DFT results

* Cd6Se5Te in Cm, biaxially strained by +1.5% in the (010) plane: PBE0@PBE calculated minimum direct band gap 1.622 eV
* Sb2STe2, ultrathin sheet: GLLB-SC calculated minimum direct band gap 1.691 eV
* Sn3GeO8 in Immm: HSE06@PBE calculated minimum direct band gap 2.328 eV
* AlGaO3 (aluminum gallium oxide) in R3c: HSE06@PBE calculated minimum direct band gap 5.383 eV; vs measured: AlGaO3 (alloy, R-3c): band gap = 6.45 eV (film, XPS energy-loss onset)
* copper thiophosphate (Cu3PS4) in Pmn2_1: DFT-HSE06 calculated minimum direct band gap 2.312 eV
* Ba3B6Ge2O16 in P-1, biaxially strained by +1% in the (001) plane: DFT-PBEsol calculated minimum direct band gap 4.385 eV
* zinc germanium nitride (ZnGeN2) in P3m1: B3LYP calculated minimum direct band gap 0.743 eV; vs measured: ZnGeN2 (Pna21): band gap = 3.4 eV (vapor-liquid-solid grown, photoluminescence)
* MgTaNbO6 (magnesium tantalum niobium oxide) in P4_2nm, biaxially strained by +2.25% in the (001) plane: mBJ calculated minimum direct band gap 3.352 eV
* NaGe2N3 in Cmc2_1, -0.75% [010] uniaxial strain: r2SCAN+D3(BJ)-ATM calculated minimum direct band gap 3.329 eV
* MgHgZnS3 (magnesium mercury zinc sulfide) in P3m1, same cell size and shape as CdHgZnS3: PBE0@PBE calculated minimum direct band gap 2.534 eV
* ordered Sc0.25Ga0.25Al0.5N in Pm: DFT-HSE06 calculated minimum direct band gap 4.539 eV
* InAlO3 (indium aluminum oxide) in C2/m: DFT-PBEsol calculated minimum direct band gap 1.847 eV